DFT results

formula	space group	theory	remark	bulk modulus K [GPa]	measured
PdPtSi2	Pmn21	MACE-MPA-0 (machine-learned potential)	-	165	-
trigonal Nb₂CoCuSn₂ intermetallic	P3m1	PET-OMat-S (machine-learned potential)	-	127	-
rhombohedral Mn1 Pb1 S1 Te1	R3m	MACE-MPA-0 (machine-learned potential)	not the ground state; doubtful: it relaxed to a cell whose proportions differ from the given one's by over 8%	47	-
rhombohedral CoNi₂Al intermetallic	R3m	EAM (force field)	doubtful: it relaxed to a cell whose proportions differ from the given one's by over 8%	117	-
wurtzite BP	-	MACE-MPA-0 (machine-learned potential)	-	146	BP (F-43m): bulk modulus = 172 GPa
GdTl3	Pm-3m	PET-OMat-S (machine-learned potential)	-	45	-
β-HGaO₂	-	PBE	-	126	-
orthorhombic platinum iridium aluminum arsenide (PtIrAlAs)	Pmn2₁	MACE-MPA-0 (machine-learned potential)	-	160	-
rhombohedral lithium manganese vanadium oxide (Li₂MnV₃O₈)	R3m	MACE-MPA-0 (machine-learned potential)	-	127	-
tetragonal RuCuAl₂ intermetallic	P4/mmm	PBE	-	156	-
GaAlSb2	P2/m	PBEsol	-	50	-
NbTi2Si6	C222	MACE-MPA-0 (machine-learned potential)	-	191	-
orthorhombic ScHf₂V intermetallic	Pmm2	PET-OMat-S (machine-learned potential)	-	78	-
orthorhombic sodium zinc vanadium oxide (NaZnVO₄)	Cmcm	PET-OMat-S (machine-learned potential)	-	73	-
L12 Pd₃Mn	-	PBE	-	151	-
hexagonal hafnium nitride (HfN)	P6₃/mmc	LDA	-	303	HfN (rock salt, Fm-3m): bulk modulus = 306 GPa (from single-crystal elastic constants)